Calculated properties

[PBEsol] scandium tantalum niobium oxide Sc₂TaNbO₈ (P2, No. 3), uniaxially strained by -2.25% along [001]: strain energy = 4.047 meV atom⁻¹, uniaxial stress (tension positive) = -4.713 GPa
[PET-OMat-S (machine-learned potential)] CuAl2 (P-3m1): ΔHf = -0.11 eV atom⁻¹; vs experiment: CuAl2 (I4/mcm): formation enthalpy -9.75 kcal/mol (298 K)
[optB88-vdW] yttrium scandium indium nitride YSc₂In₂N₅ (Imm2, No. 44), under biaxial strain of -1% in the (001) plane: directionally averaged hole effective mass (harmonic mean) = 0.397 m_0
[r2SCAN] hexagonal Gd₂O₃ (P3̄m1, No. 164), under biaxial strain of +1% in the (0001) plane: volume per atom = 14.3 A^3/atom; vs experiment: unstrained Gd2O3 (Ia-3): volume 15.70 Å³/atom (diffraction)
[PBE] GaAlO3 (R3), +2.25% biaxial strain in the (0001) plane: strain energy = 14.00 meV atom⁻¹, average in-plane stress (σxx + σyy)/2 (tensile > 0) = 10.15 GPa
[PET-OMat-S (machine-learned potential)] TiNbAl₆ intermetallic (P4/mmm, No. 123): elastic stiffness constant C44 = 90.02 GPa, isotropic Poisson ratio (VRH) = 0.191, aggregate compressional wave velocity VP = 7.583 km s⁻¹, aggregate shear-wave velocity VS = 4.688 km s⁻¹, Debye temperature ΘD from the average sound velocity = 611.9 K
[rVV10] calcium tin oxide CaSnO₂ (P4mm, No. 99): ΔHf = -2.14 eV atom⁻¹
[PBEsol] tantalum chromium nitride Ta₂CrN₃ (P6̄2m, No. 189): crystal density = 11.88 g/cm^3, average nearest-neighbor distance = 1.980 Å, lattice constant a = 5.058 Å, lattice parameter c = 2.875 Å, average of the 3 shortest interatomic distances from the Cr site = 1.899 Å
[LAK] ZrSiCSn (P3m1) (remark: doubtful: the cell's symmetry or starting geometry may have kept it from a lower structure): DOS within ~0.2 eV of EF = 0.467 states/eV per atom
[SevenNet-0 (machine-learned potential)] RhHgPb₄ intermetallic (I422, No. 97): ΔHf = 0.02 eV atom⁻¹
[PBEsol] In2PAs (Pmm2), +3% biaxial strain in the (001) plane: longest P bond length in the first coordination shell = 2.588 Å, strain perpendicular to the (001) plane = -3.433 %
[SevenNet-0 (machine-learned potential)] cubic BaTiO₃, under biaxial strain of -4.5% in the (110) plane: volume per atom = 12.3 A^3/atom; vs experiment: unstrained BaTiO3 (Pm-3m): volume 12.86 Å³/atom (diffraction)
[LDA] lead oxide PbO, atomically thin sheet: ionization energy = 4.85 eV
[SCAN] B1 TaC: volume per atom = 11.0 A^3/atom; vs experiment: volume 11.04 Å³/atom (diffraction)
[r2SCAN+rVV10] Ru5Rh (P-3m1), -1.2% biaxial strain in the (0001) plane: volume per atom = 13.2 A^3/atom
[PBEsol] nickel aluminum arsenide Ni₄AlAs₃ (P6̄m2, No. 187): volume per atom = 13.8 A^3/atom
[revPBE] calcium iron nitride Ca₃FeN₃ (P6₃/m, No. 176): theoretical Eg = 0.00 eV
[LDA (VWN)] trirutile-type NiTa₂O₆, magnetic moments reversed on every other (001) plane: net spin moment = 0.00 μB/atom
[PBEsol] GaAlNAs (P3m1, No. 156), uniaxially strained by +1.5% along [11̄00] (remark: doubtful): strain energy = 1.214 meV atom⁻¹
[Stillinger-Weber (force field)] CdZnSSe (Pmm2, No. 25), uniaxially strained by -1.6% along [001] (remark: without LO-TO splitting): top zone-centre optical mode = 430 1/cm
[LDA] ScGe₂SbSe₅ (P3m1, No. 156): directionally averaged hole effective mass (harmonic mean) = 0.740 m_0
[SevenNet-l3i5 (machine-learned potential)] copper bismuth fluoride CuBiF₄ (Cmmm, No. 65) (remark: doubtful: it relaxed to a cell whose proportions differ from the given one's by over 8%): ΔHf = -1.89 eV atom⁻¹
[vdW-DF2] magnesium zinc oxide MgZn₃O₄ (Cm, No. 8): volume per atom = 13.0 A^3/atom
[PBE+D3(BJ)] tetradymite-type Sb₂SeTe₂, under biaxial strain of +1.6% in the (0001) plane: volume per atom = 30.1 A^3/atom; vs experiment: unstrained Sb2SeTe2 (R-3m): volume 30.32 Å³/atom (302 K, diffraction)
[PBEsol] tungsten molybdenum sulfide WMoS₆ (P4mm, No. 99) (remark: doubtful: it relaxed to a cell whose proportions differ from the given one's by over 8%): volume per atom = 28.9 A^3/atom
[PBE] Sr3Ir2S7 (C2/m) (remark: doubtful: it includes the strain energy of another functional's geometry): ΔHf = -0.95 eV atom⁻¹
[AM05] GeBi4Te7 (P-3m1): theoretical direct band gap = 0.400 eV; vs experiment: band gap 0.21 eV (powder, temperature dependence of resistivity in the intrinsic region)
[PBE] yavapaiite-type BaSnP₂O₈, uniaxially strained by -4.5% along [010]: longest Sn bond length in the first coordination shell = 2.060 Å, mean transverse normal strain = 1.874 %
[PBE+D3(BJ)] tungsten molybdenum sulfide WMo₃S₈ (Pmm2, No. 25), under biaxial strain of -2% in the (010) plane (remark: doubtful): effective mass of electrons = 0.66 m_0
[PBE] InAl2GaO6 (R3), +3% biaxial strain in the (0001) plane: low-frequency dielectric constant = 16.1
[GFN1-xTB (tight binding)] B₂NP (R3m, No. 160), +2.4% strain along the [0001] axis, no transverse cell relaxation: strain energy = 8.915 meV atom⁻¹, uniaxial stress (tension positive) = 12.96 GPa
[PBEsol] AlIn₃N₂As₂ (Pm, No. 6), uniaxially strained by -0.75% along [100]: DOS within ~0.2 eV of EF = 0.123 states/eV per atom, strain energy = 0.149 meV atom⁻¹, uniaxial stress (tension positive) = -0.320 GPa